Simulation summary

At the r2SCAN+D3(BJ)+SOC level, a sheet of InGa5Te3Se3 [Cm] (2 layers) (remark: doubtful) shows an electron affinity χ of 3.55 eV.
At the OFR2 level, a bromine atom occupying a carbon lattice site in Ti3AlC [Pm-3m, No. 221] (25% Br) shows a DOS near E_F (about ±0.4 eV) of 0.807 states/eV per atom.
At the r²SCAN level, a 2D slab of ScSe2 [P-1, No. 2] (1 layer) (remark: doubtful) shows a hole effective mass m_h* harmonically averaged over directions of 0.877 m₀.
According to rVV10, a 2D slab of WMoVSe6 [Cm, No. 8] (1 layer) has a cleaving energy of 0.47 J/m^2.
At the r²SCAN level, AgIn3 [P-6m2, No. 187] shows a DOS near E_F (about ±0.2 eV) of 0.421 states/eV per atom and a mean Fermi speed of 10.84 10⁵ m/s.
According to HSE06, a (100) slab of NiAgZn4 (about 13 Å thick ({001} on the underlying tetragonal axes), with Li for the outermost Zn) has a DOS near E_F (about ±0.2 eV) of 0.302 states/eV per atom.
According to LDA, a neutral platinum monovacancy (next to 5 Se and 1 Te) in a sheet of Pt2Se3Te (24-atom cell) has a theoretical E_LUMO − E_HOMO of 0.000 eV.
According to r²SCAN, a calcium atom occupying a tantalum lattice site (site 1 of 2) in TaIr [Pmma, No. 51] (1 in 12) has a DOS near E_F (about ±0.4 eV) of 0.720 states/eV per atom.
According to BLYP, the Ti2TaNbC3(11-20) surface [R3m, No. 160] (6.2 Å film) has a work function of 2.96 eV.
At the HISS+SOC level, Ca4BiTe2Br [I4/mmm] shows a theoretical direct band gap of 1.692 eV.
At the HSE06 level, a neutral native zinc interstitial in Zn6SSe2Te3 [P3m1, No. 156] (36-atom cell) shows a theoretical largest eigenvalue gap in the neighborhood of the Fermi level of 1.490 eV and a theoretical E_LUMO − E_HOMO of 1.490 eV.
According to HSE06, MnRhCoGa [F-43m] has a theoretical bandgap of 0.00 eV.
At the MACE-MPA-0 (machine-learned potential) level, the BaCuGa2(001) surface [Cmcm, No. 63] (7.1 Å film) shows a specific surface energy of 0.67 J/m^2.
At the HSE06 level, copper selenophosphate [I-42m, No. 121] shows a theoretical largest eigenvalue gap in the neighborhood of the Fermi level of 0.977 eV and a theoretical E_LUMO − E_HOMO of 0.977 eV. Experimentally, Cu3PSe4 (Pmn21) has a band gap of 1.35 eV (optical band gap).
According to r²SCAN, a neutral ruthenium monovacancy (site 1 of 3) in Ta5NbW3Ru3 [Pm, No. 6] (24-atom cell, from the pure elements) has a formation enthalpy of 3.27 eV.
At the HSE06 level, CdZnGeO4 [Cmcm, No. 63] shows a theoretical largest eigenvalue gap in the neighborhood of the Fermi level of 3.082 eV and a theoretical E_LUMO − E_HOMO of 3.082 eV.